DFT results

Task: estimate the r2SCAN meta-GGA result for rhombohedral Ru3NiGd2 (R-3m, #166).
Answer: magnetic moment at the Gd site 7.16 μ_B, magnetic moment at the Ni site -0.03 μ_B and magnetic moment at the Ru site -0.40 μ_B

Q: What does r2SCAN+U give for cubic NiSr2AsO6 (Fm-3m, #225)?
A: The magnetic moment at the Ni site is 1.76 μ_B and the magnetic moment at the O site is 0.18 μ_B.

Q: What does r2SCAN meta-GGA give for cubic PaSrF6 (Fm-3m, #225)?
A: The magnetic moment at the Pa site is 0.80 μ_B.

Q: What does r2SCAN meta-GGA give for orthorhombic Mn2CuSrSe4 (Cmcm, #63)?
A: The magnetic moment at the Cu site is -0.07 μ_B and the magnetic moment at the Mn site is 4.31 μ_B.

Task: estimate the r2SCAN meta-GGA result for Ti2CrPd (P4/mmm).
Answer: magnetic moment at the Ti site -0.37 μ_B and magnetic moment at the Cr site 1.22 μ_B

Task: estimate the r2SCAN+U+rVV10 result for monoclinic NpCo2Br8 (C2/m, #12).
Answer: magnetic moment at the Np site 3.00 μ_B

Task: estimate the r2SCAN+U result for tetragonal WCs3F6 (P4/mnc, #128).
Answer: magnetic moment at the W site 1.52 μ_B

Task: estimate the r2SCAN meta-GGA result for tetragonal Pd14MnNb (P4/mmm, #123).
Answer: magnetic moment at the Nb site -0.11 μ_B and magnetic moment at the Mn site 4.17 μ_B

Task: estimate the r2SCAN+rVV10 result for rhombohedral PaCe3Na4Se8 (R-3m, #166).
Answer: magnetic moment at the Ce site 1.08 μ_B and magnetic moment at the Pa site 1.30 μ_B

Task: estimate the r2SCAN+U+rVV10 result for rhombohedral CrZn2CsI8 (R-3, #148).
Answer: magnetic moment at the Cr site 3.22 μ_B

Q: What does r2SCAN+rVV10 give for monoclinic Ac2CeK3Se6 (C2/m, #12)?
A: The magnetic moment at the Ce site is 1.02 μ_B.

Q: What does r2SCAN+U give for rhombohedral CrBe2RbF8 (R-3, #148)?
A: The magnetic moment at the Cr site is 2.42 μ_B.

Q: What does r2SCAN+rVV10 give for trigonal PuInMgCl6 (P-31c, #163)?
A: The magnetic moment at the Pu site is 4.71 μ_B.

Task: estimate the r2SCAN meta-GGA result for tetragonal AlFeCo2 (P4/mmm, #123).
Answer: magnetic moment at the Co site 1.33 μ_B, magnetic moment at the Fe site 3.00 μ_B and magnetic moment at the Al site -0.08 μ_B
Experiment gives CoFe0.5Al0.5 (Pm-3m) an ordered moment of 1.28 μB (film, 10 nm, for Co, 300 K, XMCD sum rules) and an ordered moment of 2.68 μB (film, 10 nm, for Fe, 300 K, XMCD sum rules).

Task: estimate the r2SCAN meta-GGA result for rhombohedral Ti2Se3 (R-3c, #167).
Answer: magnetic moment at the Ti site 0.87 μ_B and magnetic moment at the Se site -0.08 μ_B

Q: What does r2SCAN meta-GGA give for CuV2Te4 (Pm)?
A: The magnetic moment at the Cu site is -0.06 μ_B.

Q: What does r2SCAN+U give for monoclinic FeSr2As2O6 (C2/m, #12)?
A: The magnetic moment at the Fe site is 3.43 μ_B.

Task: estimate the r2SCAN meta-GGA result for rhombohedral OsAc6O12 (R-3, #148).
Answer: magnetic moment at the Os site 0.91 μ_B

Task: estimate the r2SCAN+rVV10 result for monoclinic V2CrAg2Te6 (C2/m, #12).
Answer: magnetic moment at the Cr site 3.20 μ_B and magnetic moment at the V site 2.01 μ_B

Task: estimate the r2SCAN+rVV10 result for monoclinic PtPdRb4As2 (C2/m, #12).
Answer: magnetic moment at the Pd site 0.10 μ_B, magnetic moment at the Pt site 0.22 μ_B and magnetic moment at the As site 0.11 μ_B

Task: estimate the r2SCAN meta-GGA result for Fe5Ni6Ga (Immm).
Answer: magnetic moment at the Ga site -0.05 μ_B

Task: estimate the r2SCAN+U result for rhombohedral Nb6MnCs2Cl18 (R-3, #148).
Answer: magnetic moment at the Mn site 4.56 μ_B

Task: estimate the r2SCAN+rVV10 result for CsAmS2 (R-3m).
Answer: magnetic moment at the Am site 5.88 μ_B and magnetic moment at the S site -0.12 μ_B

Task: estimate the r2SCAN meta-GGA result for monoclinic VSrOSe2 (C2/m, #12).
Answer: magnetic moment at the O site -0.06 μ_B